Hf2N [P-3m1] | RPA on RPBE's orbitals, for r²SCAN's lowest face | surface energy in the random phase approximation 1.95 J m⁻²
LaF3 [Pnma], ion: F, by: vacancy, directions: 3 | a search for hops corrected in HSE06 (with a learned potential, which alone relaxed some or all structures) (remark: here with no correction for the supercell's size) | V_F diffusion barrier E_mig for transport in all three directions at the HSE06 level 0.18 eV
lanthanum oxyselenide [P-3m1] | the study of doping limits (r²SCAN, against HSE06's band edges) | p-type dopability limit above the valence band edge -0.01 eV | depth of the n-type pinning level below the bottom of the conduction band -0.36 eV
Li12OsMo5O24 [P1] | HSE | calculated minimum direct energy gap 3.24 eV | calculated E_gap with SO coupling 2.56 eV | ρ_calc 3.36 g cm⁻³ | energy above the lowest-energy combination of other phases 9 meV/atom
(1 0 0)-oriented ScNi4Ge2 surface [P4_2/mnm], nonmagnetic calculation | r²SCAN | work function Φ 3.5 eV
Zr12Co15Al32 [P4/mmm] | r²SCAN | shear modulus 101 GPa | Young's modulus E 243 GPa
RbPt3In5Ga [P3m1] | r²SCAN+rVV10 | ΔEf -0.5 eV/atom
NiHf(BO3)2 [C2/c] | r²SCAN+U | bulk modulus 196 GPa
BiCo3C9O9 [P6_3mc] | r²SCAN+rVV10 | V/N 16 Å^3/atom [observed: volume = 17.69 Å³/atom (diffraction)]
Ag2CdSnSe2S2 [Pc] | r²SCAN+rVV10 | ΔEf -0.4 eV/atom
Tl4SiCS6 [P-1], (1-10) surface | r²SCAN+rVV10 | specific surface energy 0.2 J m⁻²
NaCa3GeSe3 [P-42m] | r²SCAN | ΔEf -1.7 eV/atom
GaAl2As3 [I-4m2] | r²SCAN+rVV10 | V/N 23 Å^3/atom
Lu2Sn2O7 [Fd-3m] | r²SCAN | V/N 12 Å^3/atom
Zn2Ti3O8 [P6_3mc] | r²SCAN | self-trapped hole (STH) level above Ev 1.10 eV | hole self-trapping energy 0.47 eV | depth of the small hole polaron state localised on oxygen 1.10 eV
ScSbSi2Se6 [R3] | r²SCAN+rVV10 | ρ_calc 4.54 g cm⁻³ | energy above the lowest-energy combination of other phases 25 meV/atom | energy of cohesion 4.07 eV/atom
CsSn9Se18 [P-3m1] | r²SCAN+rVV10 | shear modulus 7 GPa | Young's modulus E 19 GPa
AgInTe2 [P-4m2] | HSE | calculated minimum direct energy gap 0.69 eV [observed: AgInTe2 (I-42d): smallest direct gap = 1.12 eV (300 K, absorption)]
BaLaPd4Ge2Si2 [P4/mmm] | r²SCAN | Fermi-level density of states 0.522 per eV per atom
TlBa2InO5 [Ima2] | HSE | calculated minimum direct energy gap 1.42 eV
SrCa3Sn6Ge2P8 [R-3m] | r²SCAN | shear modulus 37 GPa | Young's modulus E 89 GPa
(3 2 1)-oriented Zr4MoGe3 surface [I4/mcm] | r²SCAN | specific surface energy 1.9 J m⁻²
CuScS2 [C2/m], interstitial H | the study of a defect (r²SCAN, against HSE06's band edges) | E_f(defect) at EF = (EV + EC)/2 for the most favorable chemical potentials 1.69 eV
(1 1 0)-oriented Ti5Ru10Sn2Si3 surface [C2/m] | r²SCAN+rVV10 (remark: may be polar) | specific surface energy 3.0 J m⁻²
Ga4Ge3O12 [P2/m] | HSE | ΔEf -1.8 eV/atom
Cu2VI5 [Cm] | r²SCAN | ΔEf -0.5 eV/atom
ErRh3Si2 [C2/m] | r²SCAN | V/N 16 Å^3/atom
In2Ti2O7 [C2/m], F_O center | the study of a defect in HSE06 (with r²SCAN's lattice and size correction) | deepest defect energy level above the VBM or below the CBM, whichever is closer (DFT-HSE06) 0.70 eV | EC − ED of the dopant (HSE06) 0.70 eV
boron nitride [Fmm2] | the RPA on parting layers (on PBEsol's orbitals, with r²SCAN+D4's spacing and relaxation) | ACFDT-RPA exfoliation energy E_exf 15.8 meV/Å²
Mg16Ge16Sb31H [P2] | HSEsol | magnetic moment 0.0 μB per atom
CoIr4Zn2SiB2 [P4/mbm] | r²SCAN | bulk modulus 269 GPa
YMgNi4 [F-43m] | r²SCAN | ρ_calc 6.90 g cm⁻³ | energy above the lowest-energy combination of other phases -41 meV/atom | energy of cohesion 4.41 eV/atom | Fermi-level density of states 0.60 per eV per atom